Computed values

rigid-ion Morse (force field) gives Zn₂SnSiO₆ in R3 (-1.2% biaxial strain in the (0001) plane) a cell volume per atom of 10 Å³ per atom. PBEsol predicts that Mg₂HgZnSe₄ in Cm has a cell volume per atom of 26 Å³ per atom. SCAN predicts that cubic PTO (started as Pmmm) has a cell volume per atom of 12 Å³ per atom. In experiments on PbTiO3 (P4mm), the volume is 12.62 Å³/atom (298 K, diffraction). PBEsol predicts that HfSn₃S₈ in R3̄m has a cell volume per atom of 23 Å³ per atom. rev-vdW-DF2 gives WCrP2Cl2 in P-6m2 a cell volume per atom of 16 Å³ per atom. PBEsol predicts that vacancy-ordered double perovskite Cs2SnCl6 in Fm-3m (-1.2% biaxial strain in the (001) plane) has a cell volume per atom of 30 Å³ per atom. Experiment gives unstrained Cs2SnCl6 (Fm-3m) a volume of 30.97 Å³/atom (diffraction). SevenNet-0 (machine-learned potential) gives Hg₃SSe₂ in I4̄m2 a cell volume per atom of 30 Å³ per atom. SevenNet-l3i5 (machine-learned potential) gives InAlPAs in R3m a cell volume per atom of 25 Å³ per atom. EAM (force field) predicts that Al₂Cu in I4/mmm (at 9 GPa) has a cell volume per atom of 13 Å³ per atom. As measured, Al2Cu (I4/mcm) at ambient pressure has a volume of 14.96 Å³/atom (diffraction). SevenNet-0 (machine-learned potential) predicts that KNaBeF₄ in P6₃ has a cell volume per atom of 16 Å³ per atom. r²SCAN gives CaLaFeTiO₆ in F4̄3m a cell volume per atom of 12 Å³ per atom. r²SCAN gives LaScO3 in P3m1 (at 4 GPa) a cell volume per atom of 13 Å³ per atom. In experiments on LaScO3 (Pnma) at ambient pressure, the volume is 13.31 Å³/atom (diffraction).